Calculated properties

With DFT (PBEsol), we obtain for SiGe in #164 an isotropic shear modulus μ (Hill approximation) of 54.26 GPa, a VRH-averaged elastic modulus E of 133.1 GPa, a c11 of 161.9 GPa, a c12 of 47.41 GPa, a c13 of 30.74 GPa and a c33 of 188.3 GPa.

With MACE-MPA-0 (machine-learned potential), we obtain for Sn2Si3C4Ge in #160 a formation energy of 0.4 eV/atom.

Calculations on As4S3Te3 in #12 (in the unit cell of Sb4S3Te3) with PBE+D3(BJ) yield a mean distance to the closest neighbouring atom of 2.644 Å and a first-shell ⟨d⟩ at the As site of 2.737 Å.

With vdW-DF-C09, we obtain for Ge2N2O in #36 ([001] axis strained uniaxially by -1.5%) a directionally averaged hole effective mass (harmonic mean) of 1.666 m_0, a strain energy Es of 1.966 meV/atom and an axial stress under uniaxial loading (tensile positive) of -3.148 GPa.

With DFT (LDA), we obtain for CoNiAl2 in #63 (biaxial ε∥ = +2%, (001) plane) a net spin moment of 0.0 μ_B/atom.

With DFT (LDA), we obtain for Pb7SSe3Te3 in #8 a formation energy of -0.4 eV/atom.

Calculations on Ga3AlN3Sb in #156 with DFT (PBE) yield a crystallographic density Dx of 5.360 g/cm³, a mean distance to the closest neighbouring atom of 2.047 Å, a lattice constant a of 3.192 Å, a c-axis length of 14.04 Å and an average distance from the Sb site to its 4 nearest neighbors of 3.076 Å.

With SevenNet-0 (machine-learned potential), we obtain for Mn2SSe in P-6m2 (at 4 GPa) a V/N of 14 Å3/atom.

Calculations on Sr2Zr2SSe5 in #38 with DFT (PBE) yield a crystallographic density Dx of 4.675 g/cm³, a mean distance to the closest neighbouring atom of 2.749 Å, a lattice constant a of 6.371 Å, a cell length b of 7.072 Å, a c-axis length of 12.37 Å and an average distance from the Sr site to its 12 nearest neighbors of 3.664 Å.

Calculations on a sheet of ScGe2SbSe5 (+3% biaxial strain in its plane) with DFT (PBEsol) yield a strain energy Es of 13.24 meV/atom and a mean in-plane 2D stress (positive = tensile) of 4.606 N/m.

With DFT (PBEsol), we obtain for Sr2HfSnO6 in #87 (biaxial ε∥ = -3%, (001) plane) a computed bandgap energy of 4.5 eV.

With DFT (r2SCAN), we obtain for HfZr6TiN8 in #10 ([010] axis strained uniaxially by +3%) a maximum first-shell bond length around nitrogen of 2.316 Å and a ⟨ε⊥⟩ of -0.800 %.

Calculations on Pb2SeTe in #99 with HSE06@PBE yield a computed bandgap energy of 0.7 eV. In experiments on PbSe0.5Te0.5 (alloy, Fm-3m), the band gap is 0.3 eV (300 K, optical gap).

With hybrid DFT (HSE06), we obtain for antifluorite potassium sulfide a computed direct band gap of 3.365 eV.

Calculations on CrAlF5 in #71 (in the unit cell of CrGaF5) with RPBE yield a largest atomic spin magnetic moment of 3.770 μ_B.

With MACE-MPA-0 (machine-learned potential), we obtain for VW3MoC4N in #8 (under uniaxial strain of +2.25% in the [100] direction, other dimensions fixed) a strain energy Es of 10.92 meV/atom and an axial stress under uniaxial loading (tensile positive) of 15.12 GPa.

With PBE0, we obtain for Cu2InGaTe4 in #82 ([001] axis strained uniaxially by +3%) a computed direct band gap of 1.639 eV. In the lab, Cu2InGaTe4 (alloy, I-42d) shows a band gap of 1.27 eV (film, optical absorption).

With DFT (PBEsol), we obtain for Ge3Sn2C3 in #156 a formation energy of 0.7 eV/atom.

Calculations on RuNi2Al in #225 with DFT (r2SCAN) yield an electronic DOS in a window of about ±0.2 eV centered on the Fermi energy of 0.903 states/eV per atom, an average Fermi velocity of 3.086 10⁵ m/s, a spin polarization ratio near the Fermi energy of -43.69 % and a largest atomic spin magnetic moment of 1.345 μ_B.

Calculations on Mn2AsCl in #99 with PBEsol+SOC yield a net spin moment of 0.0 μ_B/atom.

With DFT (r2SCAN), we obtain for Mg4AlNbO8 in #82 (remark: doubtful) a directionally averaged hole effective mass (harmonic mean) of 3.073 m_0.

Calculations on KBiHf2O6 in #25 with DFT (r2SCAN) yield a computed bandgap energy of 3.9 eV.

With DFT (PBE), we obtain for La2YLuO6 in #156 ([11-20] axis strained uniaxially by +1%) a V/N of 15 Å3/atom.

With DFT (PBE), we obtain for an isolated sheet of SnPtS2Se2 (isotropic in-plane strain of -1.2%) (remark: doubtful) an electron affinity χ of 5.0 eV.

With DFT (PBE), we obtain for CoFe2 in #69 (biaxial ε∥ = -3%, (001) plane) a lattice constant a of 2.754 Å, a cell length b of 3.919 Å, a c-axis length of 12.31 Å, a crystallographic density Dx of 8.527 g/cm³, a mean distance to the closest neighbouring atom of 2.395 Å and a min. Fe–1NN distance of 2.395 Å.

Calculations on NiCo2Ge in Fm-3m with MACE-MPA-0 (machine-learned potential) yield a bulk elastic modulus of 225 GPa.

Calculations on Ba2BiNbO6 in #87 with HSE06@PBE yield a computed direct band gap of 3.556 eV. As measured, Ba2BiNbO6 (double perovskite, R-3) has a smallest direct gap of 3.24 eV (film, UV-vis transmission and reflection).

Calculations on HfZrSe4 in #115 (at 2 GPa) with DFT (PBEsol) yield a relative volume variation of -2.156 %.

Calculations on Ge3SiO8 in #71 with GW (G0W0 from PBE) yield a computed bandgap energy of 4.6 eV.

Calculations on Ge2SSe in Pmn21 with DFT (PBE) yield an average electron effective mass of 0.27 m_0.

With LAK, we obtain for zirconium germanate (ZrGeO4) in #115 a computed direct band gap of 1.937 eV.

With HSEsol, we obtain for ZrSn2PtTe8 in C2/m a computed bandgap energy of 0.0 eV.